First-principles data

defect chalcopyrite cadmium indium selenide / PBEsol+D3(BJ) / electron effective mass: 0.11 m_e [expt.: CdIn2Se4 (phase not stated): electron mass = 0.15 m_e (approximate, thermoelectric power)]
Ca4AsSbO [I4mm], (100) surface, 6.8 Å film / PBEsol / work function: 3.44 eV
cubic sodium tungstate (Na2WO4) [Fd-3m, No. 227] / PBEsol / volume: 13.6 Å³/atom [expt.: volume = 13.59 Å³/atom (298 K, diffraction)]
rhombohedral TiSn2S3Se3 [R3, No. 146], nanosheet, 3-layer slab / r²SCAN+D3(BJ) / mean distance to the nearest neighbour: 2.527 Å / height between the outermost atoms: 15.05 Å / mean spacing of the layers: 6.048 Å
rock-salt HfN [Fm-3m], (001) surface, 13.5 Å film / r2SCAN / mean distance to the nearest neighbour: 2.202 Å / distance between the film's outermost nuclei: 11.45 Å / shortest distance between two atoms: 2.105 Å
rhombohedral RbLaCl4 [R-3m, No. 166] / PBE0@PBE (remark: doubtful) / theoretical band gap: 8.42 eV
(100) tetragonal Cd2ZnSe3 surface [I-4m2, No. 119], 6.4 Å thick / PBE+D3(BJ) / ionization potential: 5.65 eV
rock-salt RbBr [Fm-3m], S substituting for Br, 25% S / WC / net spin moment of the cell: 1 μB / largest spin moment on one atom: 0.878 μB